Simulation summary

w-BN by DFT (PBE) (remark: without LO-TO splitting) → highest-frequency Γ mode without LO–TO splitting 1110 cm⁻¹; vs experiment: BN (hexagonal layered (h-BN), P63/mmc): highest zone-centre phonon 1365 cm⁻¹ (powder, Raman spectroscopy)
B2 RuAl (space group Pm-3m) by DFT (PBE) (remark: without LO-TO splitting) → highest-frequency Γ mode without LO–TO splitting 309 cm⁻¹
HfZrSn2S8 (space group C2/m) by MACE-MPA-0+D3(BJ) (machine-learned potential) (remark: without LO-TO splitting) → highest-frequency Γ mode without LO–TO splitting 333 cm⁻¹
cubic NbSrO3, -1.5% uniaxial strain along [110] by DFT (PBE) (remark: without LO-TO splitting) → highest-frequency Γ mode without LO–TO splitting 599 cm⁻¹